Calculated properties

SnSi6C7 (space group R3m), -1% biaxial strain in the (11-20) plane by PBE => hole mass (harmonic mean over directions) 0.621 m_e, energy relative to the unstrained cell 3.515 meV/atom, mean in-plane stress, positive in tension -4.968 GPa
HfZrS4, sheet, -1% biaxial strain in its plane by LDA (remark: doubtful) => mean electron mass 0.40 m_e
orthorhombic Li5PS4Cl2 (space group Amm2) by LDA => calculated smallest direct gap 2.623 eV
orthorhombic GaYN2 (space group Pmc2_1) by LDA (VWN) => calculated smallest direct gap 1.320 eV
HAsTe3 (space group R-3), at 1 GPa by vdW-DF => density of states within about 0.2 eV of the Fermi level 0.573 states/eV per atom
tetragonal Zr2Ti3N5 (space group I4/mmm), biaxially strained by -1.5% in the (001) plane by PET-MAD-S 1.6 (machine-learned potential) => volume 10.5 Å³/atom
trigonal Sc3C2F (space group P-3m1), ordered P3m1 structure with 17% unlike-atom pairs by PBEsol => energy of formation -1.05 eV/atom
cubic K2SiF6, +3% uniaxial strain parallel to [111] by MACE-MPA-0 (machine-learned potential) => energy relative to the unstrained cell 0.995 meV/atom, uniaxial stress, positive in tension 0.677 GPa
NaCl-type HgS, pressurized to 4 GPa by r2SCAN => density of states within about 0.2 eV of the Fermi level 0.421 states/eV per atom, mean Fermi velocity 5.466 10⁵ m/s
Sn2SSe, nanosheet, uniaxial ΔL/L0 = +1.6% along the in-plane direction orthogonal to a shortest lattice vector by PET-MAD-S 1.6 (machine-learned potential) => energy relative to the unstrained cell 0.440 meV/atom, uniaxial stress, positive in tension 0.284 N/m
orthorhombic MnFe3Ge8 (space group C222), -2% uniaxial strain parallel to [010] by LDA => longest distance from Ge to its first shell of neighbours 3.086 Å, mean transverse strain 0.475 %
monoclinic Pb2O3 (space group P2_1/c), +1.2% uniaxial strain parallel to [100] by PBE => hole mass (harmonic mean over directions) 2.773 m_e, energy relative to the unstrained cell 0.795 meV/atom, uniaxial stress, positive in tension 1.266 GPa
Ag by MACE-MPA-0 (machine-learned potential) => shear modulus (Hill average) 26.23 GPa, Young's modulus (Hill average) 71.15 GPa, elastic constant C11 100.3 GPa, elastic constant C12 73.51 GPa, elastic constant C44 40.98 GPa; vs measured: shear modulus = 30.3 GPa (fcc), Young's modulus = 75.8 GPa (fcc), C11 = 123 GPa, C12 = 93 GPa (cubic, single crystal, 298 K, adiabatic), C44 = 45.4 GPa (cubic, 298 K)
BeS (space group P42/mnm) by GW (G0W0 from PBE) => calculated band gap 4.82 eV; vs measured: BeS (F-43m): band gap = 5.5 eV
orthorhombic Ta3SbO10 (space group Pmm2) by HSE06@PBE => calculated smallest direct gap 3.472 eV
monoclinic LaCuS2 (space group P2_1/c) by r2SCAN => calculated band gap 1.55 eV
trigonal MgZnO2 (space group P3m1), biaxially strained by +0.5% in the (0001) plane by PET-OMat-S+D3(BJ) (machine-learned potential) => energy relative to the unstrained cell 0.326 meV/atom, mean in-plane stress, positive in tension 0.870 GPa
rhombohedral KAgTa2O6 (space group R32) by PBE (remark: doubtful) => mean electron mass 0.45 m_e
TaNb2Se6 (space group C2/m) by PBEsol (remark: doubtful: it includes the strain energy of another functional's geometry) => energy of formation -0.84 eV/atom
monoclinic Pd3Ni3GeSi2 (space group Pm) by PET-OMat-S (machine-learned potential) => energy of formation -0.53 eV/atom
rhombohedral Al2InGaS6 (space group R3) by MACE-MPA-0 (machine-learned potential) => elastic constant C44 26.30 GPa, Poisson's ratio (Hill average) 0.328, longitudinal speed of sound in a polycrystal 5.894 km/s, transverse speed of sound in a polycrystal 2.982 km/s, elastic Debye temperature 373.1 K
BaSrTi2O6 (space group Fm-3m) by PBE => calculated smallest direct gap 1.749 eV; vs measured: BaSrTi2O6 (alloy, Pm-3m): smallest direct gap = 3.96 eV (film, optical transmittance)
anatase TiO2 (space group I41/amd), +1% biaxial strain in the (110) plane by PBEsol => mean electron mass 0.57 m_e; vs measured: unstrained TiO2 (anatase, I41/amd): electron mass = 1 m_e (approximate)
tetragonal Si2CO2 (space group I-4m2) by PBE+D3(BJ) => volume 10.7 Å³/atom
In2GaSe3 (space group P-3m1) by r2SCAN (remark: doubtful: it includes the strain energy of another functional's geometry) => energy of formation -0.49 eV/atom
51R-SiC (space group R3m) by r2SCAN (remark: doubtful: it includes the strain energy of another functional's geometry) => energy of formation -0.36 eV/atom; vs measured: SiC (β, cubic, F-43m): formation enthalpy = -65.3 kJ/mol (298 K)
trigonal ZnMg2N2 (space group P-3m1) by HSE06 => calculated smallest direct gap 1.695 eV
trigonal W3MoSe7Te (space group P3m1), +2% uniaxial strain parallel to [1-100] by rev-vdW-DF2 => energy relative to the unstrained cell 4.030 meV/atom, uniaxial stress, positive in tension 3.204 GPa
CdZnTe2 (space group P-4m2) by PBEsol => volume 30.7 Å³/atom
Lu2ScInN4 (space group I-4m2) by PET-MAD-S 1.6+D3(BJ) (machine-learned potential) => lowest optical phonon at the zone centre (negative if imaginary) 137.1 cm⁻¹
Pt3Ni3GeSi2 (space group P-6) by PET-OMat-S (machine-learned potential) => lowest optical phonon at the zone centre (negative if imaginary) 78.58 cm⁻¹
monoclinic WHf2TiS5Se3 (space group Pm) by r2SCAN+D3(BJ) => energy of formation -1.24 eV/atom